PET-OMAD-S+D3(BJ) (machine-learned potential) run on 2H-stannic sulfide finished: volume = 21 A^3/atom
r²SCAN run on trigonal In2LaNC2 in P-3m1 finished: E_f = 0.6 eV atom⁻¹
r²SCAN run on monoclinic Li3H3I2ClBr3 in Cm finished: Γ-point frequency of the computational cell's topmost phonon branch = 2750 1/cm, mixing energy relative to LiHClBr and LiHIBr in the Cm structure = 3.114 meV/atom
HSE run on PtS in P42/mmc, +0.75% shear strain between [110] and [001] finished: computed direct band gap = 1.764 eV [measured: unstrained PtS (P42/mmc): band gap 0.64 eV (thermal gap)]
MS0 run on tetragonal Nb-Re-Zn compound Nb2ReZn in P4/mmm finished: volume = 16 A^3/atom
r²SCAN run on WFe2Ni in P4/mmm, at 7.5 GPa finished: magnetization M = 0.5 Bohr magnetons per atom
r²SCAN run on zinc-blende BP in F-43m finished: average lattice thermal conductivity at 300 K = 471.9 W m-1 K-1, average κ_L at 300 K (isotopically pure) = 524.9 W m-1 K-1 [measured: thermal conductivity 500 W/(m K) (cubic, 298 K)]
GW (G0W0@r²SCAN) run on monoclinic ZnMg3Ge4O12 in C2 finished: computed bandgap = 5.1 eV
GGA-PBEsol run on orthorhombic Li2SiS3 in Cmc2_1, at 4 GPa finished: static k value = 7
PET-OMAD-S (machine-learned potential) run on Sn2GePb5 in Cmm2, +3% biaxial strain in the (001) plane, other dimensions held finished: energy relative to the unstrained structure = 14.19 meV/atom, average in-plane stress (tensile positive) = 1.885 GPa
HSE run on orthorhombic cadmium metaborate (CdB2O4) in Cccm finished: computed bandgap = 4.8 eV
MS1 run on orthorhombic ZnBa2AsP in Ima2 finished: effective mass of electrons = 0.54 m_0
GGA-PBEsol run on orthorhombic Ca-La-Ni compound CaLaNi in Cmcm (remark: without LO-TO splitting) finished: highest-frequency Γ mode without LO–TO splitting = 166 1/cm
vdW-DF run on HfV2Si6 in C222 finished: E_f = -0.2 eV atom⁻¹
GGA-PBEsol run on rhombohedral thallium(I) hexafluoroarsenate (TlAsF6) in R-3 (remark: doubtful: two programs disagree under PBEsol) finished: volume = 16 A^3/atom
GGA-PBEsol run on monoclinic barium strontium zinc oxide BaSr2Zn3O6 in C2 finished: wavenumber of the lowest-lying optical phonon at the Brillouin zone centre (negative if imaginary) = 63.41 1/cm, ε_∞ (isotropic average) = 4.099, orientationally averaged refractive index in the long-wavelength limit = 2.025
GGA-PBEsol run on orthorhombic Al3Ga2Sb3As2 in Imm2 finished: E_f = -0.2 eV atom⁻¹
SevenNet-0 (machine-learned potential) run on tetragonal In-Sc-Os compound In3Sc2Os in P4/mmm finished: wavenumber of the lowest-lying optical phonon at the Brillouin zone centre (negative if imaginary) = 25.06 1/cm
rVV10 run on trigonal titanium tin telluride TiSn2Te6 in P-31m (remark: doubtful: it relaxed to a cell whose proportions differ from the given one's by over 8%) finished: elastic modulus C33 = 46.51 GPa, elastic modulus C44 = 3.48 GPa, Poisson's ratio from the Hill-averaged bulk and shear moduli = 0.410
r²SCAN+SOC run on CoPdCu2N in P4/mmm (remark: doubtful) finished: electronic DOS in a window of about ±0.2 eV centered on the Fermi energy = 0.654 states/eV per atom
MS2 run on tetragonal Y-Ga compound Y3Ga in P4/mmm finished: E_f = -0.3 eV atom⁻¹
r²SCAN run on orthorhombic cadmium platinum oxide Cd2PtO4 in Pbam finished: wavenumber of the lowest-lying optical phonon at the Brillouin zone centre (negative if imaginary) = 70.23 1/cm
HSE run on orthorhombic Li2GeSe2Te in Imm2 finished: computed bandgap = 1.8 eV
evGW@r²SCAN run on orthorhombic magnesium dititanate (MgTi2O5) in Pmmn finished: computed bandgap = 6.7 eV [measured: MgTi2O5 (alloy, Cmcm): band gap 3.4 eV]
GGA-PBEsol run on triclinic ZrSnI5Cl in P1 finished: E_f = -1.1 eV atom⁻¹
LDA run on hexagonal Mg-Rh compound MgRh5 in P-62m, +1% biaxial strain in the (0001) plane finished: computed bandgap = 0.0 eV
AM05 run on monoclinic Sc2AsS in C2/m finished: electronic DOS in a window of about ±0.4 eV centered on the Fermi energy = 0.412 states/eV per atom
GGA-PBEsol run on tetragonal Al2Cu2Ag2ZrHf in P-4m2 finished: E_f = -0.2 eV atom⁻¹
HSE run on tetragonal Mg-Hf-Zr-Au compound Mg2HfZrAu4 in P4/mmm, on the lattice of Mg2HfZrRh4 finished: electronic DOS in a window of about ±0.2 eV centered on the Fermi energy = 0.354 states/eV per atom
PET-MAD-S 1.6 (machine-learned potential) run on K4H3Br in Pmmm finished: bulk modulus B = 15 GPa
HSE run on orthorhombic francium nickel hydride FrNiH in Cmcm finished: volume = 25 A^3/atom
PET-OMAD-S (machine-learned potential) run on tetragonal zirconium platinum antimonide Zr3Pt4Sb4 in I-42m finished: E_f = -0.9 eV atom⁻¹